ordered CuGa0.5Al1.5 (#115); hybrid DFT (HSE06) (remark: without LO-TO splitting); highest-frequency Γ mode without LO–TO splitting 308 cm-1
TiPt2S2Se4 (#156), -1% (0001) biaxial strain; r2SCAN+D3(BJ) (remark: without LO-TO splitting); highest-frequency Γ mode without LO–TO splitting 341 cm-1
potassium bromide (KBr2) (#12), +4.5% (100) biaxial strain; DFT (PBEsol) (remark: without LO-TO splitting); highest-frequency Γ mode without LO–TO splitting 209 cm-1
SiC (#12); PET-OMat-S (machine-learned potential) (remark: without LO-TO splitting); highest-frequency Γ mode without LO–TO splitting 929 cm-1; vs observed: SiC (3-layer polytype, F-43m): highest zone-centre phonon 795 cm⁻¹ (Raman)
Ga3AlSb2As2 (Pmm2); DFT (PBEsol) (remark: without LO-TO splitting); highest-frequency Γ mode without LO–TO splitting 345 cm-1
indium aluminum arsenide (InAl2As3) (#44), (001) plane strained biaxially by -3.6%, remaining dimensions unchanged; DFT (PBEsol) (remark: without LO-TO splitting); highest-frequency Γ mode without LO–TO splitting 389 cm-1
Ga3AlP2N2 (#35); PET-OMAD-S (machine-learned potential) (remark: without LO-TO splitting); highest-frequency Γ mode without LO–TO splitting 547 cm-1
Au-Ni-Ga compound Au2NiGa (#123), lattice parameters set to Ir2NiGa values; hybrid DFT (HSE06) (remark: without LO-TO splitting); highest-frequency Γ mode without LO–TO splitting 270 cm-1
orthorhombic CaF2; DFT (r2SCAN) (remark: without LO-TO splitting); highest-frequency Γ mode without LO–TO splitting 426 cm-1; vs observed: CaF2 (fluorite, Fm-3m): highest zone-centre phonon 320 cm⁻¹ (Raman spectroscopy)
Ba2PI (#166); PET-OMat-S (machine-learned potential) (remark: without LO-TO splitting); highest-frequency Γ mode without LO–TO splitting 199 cm-1
In4NAs3 (#156); GFN1-xTB (tight binding) (remark: without LO-TO splitting); highest-frequency Γ mode without LO–TO splitting 426 cm-1
ScHf2N3 (Immm); DFT (PBEsol) (remark: without LO-TO splitting); highest-frequency Γ mode without LO–TO splitting 551 cm-1
lead titanium oxide (PbTiO3) (#221), lattice parameters set to PbWO3 values; vdW-DF3-opt1 (remark: without LO-TO splitting); highest-frequency Γ mode without LO–TO splitting 443 cm-1; vs observed: unstrained PbTiO3 (tetragonal, P4mm): highest zone-centre phonon 794 cm⁻¹ (single crystal, A1(LO3) mode, Raman)
zirconium telluride (ZrTe) (#129); PET-OMAD-S+D3(BJ) (machine-learned potential) (remark: without LO-TO splitting); highest-frequency Γ mode without LO–TO splitting 201 cm-1
Ga5AlAs2Sb4 (#156); DFT (r2SCAN) (remark: without LO-TO splitting); highest-frequency Γ mode without LO–TO splitting 330 cm-1
ordered BeS0.5Se0.5 (#122); DFT (LDA) (remark: without LO-TO splitting); highest-frequency Γ mode without LO–TO splitting 648 cm-1
In2Al5P3As4 (#160), -1.5% axial strain in the [0001] direction; DFT (r2SCAN) (remark: without LO-TO splitting); highest-frequency Γ mode without LO–TO splitting 464 cm-1
Ca-Ni-Ag-Zn compound CaNi2AgZn2 (#164); HSE03 (remark: without LO-TO splitting); highest-frequency Γ mode without LO–TO splitting 211 cm-1
lanthanum zinc silicide (LaZnSi) (#194); DFT (PBEsol) (remark: without LO-TO splitting); highest-frequency Γ mode without LO–TO splitting 332 cm-1
Zr-Cu-Ag compound ZrCuAg2 (#139); hybrid DFT (HSE06) (remark: without LO-TO splitting); highest-frequency Γ mode without LO–TO splitting 198 cm-1
Cd3ZnSe4 (I-42m); Stillinger-Weber (force field) (remark: without LO-TO splitting); highest-frequency Γ mode without LO–TO splitting 301 cm-1
indium gallium aluminum antimonide (InGa3AlSb5) (#160), -1% (0001) biaxial strain; DFT (PBEsol) (remark: without LO-TO splitting); highest-frequency Γ mode without LO–TO splitting 319 cm-1
Mn-Sn compound Mn3Sn (#221); hybrid DFT (HSE06) (remark: not the ground state; without LO-TO splitting); highest-frequency Γ mode without LO–TO splitting 191 cm-1
PbZnSSe (#186); r2SCAN+rVV10 (remark: without LO-TO splitting); highest-frequency Γ mode without LO–TO splitting 261 cm-1
CoNi3Cu2Sn2 (Fmmm), at 3 GPa; SevenNet-0 (machine-learned potential) (remark: without LO-TO splitting); highest-frequency Γ mode without LO–TO splitting 258 cm-1
palladium magnesium fluoride (PdMgF6) (#148); DFT (PBEsol) (remark: without LO-TO splitting); highest-frequency Γ mode without LO–TO splitting 594 cm-1
Co6ZnGaSn4 (P6/mmm); DFT (r2SCAN) (remark: doubtful; without LO-TO splitting); highest-frequency Γ mode without LO–TO splitting 294 cm-1
WRe2S2Se4 (#8); PET-OMat-S+D3(BJ) (machine-learned potential) (remark: without LO-TO splitting); highest-frequency Γ mode without LO–TO splitting 406 cm-1
cesium potassium telluride (CsKTe) (#166); MACE-MPA-0 (machine-learned potential) (remark: without LO-TO splitting); highest-frequency Γ mode without LO–TO splitting 107 cm-1
strontium tin selenide (SrSnSe2) (#8); DFT (PBEsol) (remark: without LO-TO splitting); highest-frequency Γ mode without LO–TO splitting 167 cm-1
Y2PBi (#129); PET-MAD-S 1.6 (machine-learned potential) (remark: without LO-TO splitting); highest-frequency Γ mode without LO–TO splitting 327 cm-1
NaHTe (#11); DFT (PBEsol) (remark: without LO-TO splitting); highest-frequency Γ mode without LO–TO splitting 1947 cm-1